compound  space group  measured  functional  bulk elastic modulus [GPa]
BiSc3(BO3)4  R-3  -  r2SCAN  163
bismuth antimonide  R3m  -  r²SCAN+D4  35
ScTi₈O₆  P2/c  -  r2SCAN  177
kesterite-type CZTS  -  bulk modulus 74 GPa (ordered kesterite, 300 K, high-pressure powder XRD)  r2SCAN  77
LiCuSiS₃  Cc  -  r²SCAN+rVV10  61
Co2Mn3O8  P4332  -  r²SCAN+U  159
Li3InSiSe5  Pna21  -  r²SCAN+rVV10  34
CuGe₂BP₄  I-4  -  r²SCAN+rVV10  111
TlAl7Cr7GeSb8O48  C2  -  r²SCAN+U  228
LiHfPtGa  F-43m  -  r²SCAN+rVV10  153
Ru₂TaGe  I4/mmm  -  r2SCAN  261
LaPd2Ge  Pnma  -  r2SCAN  108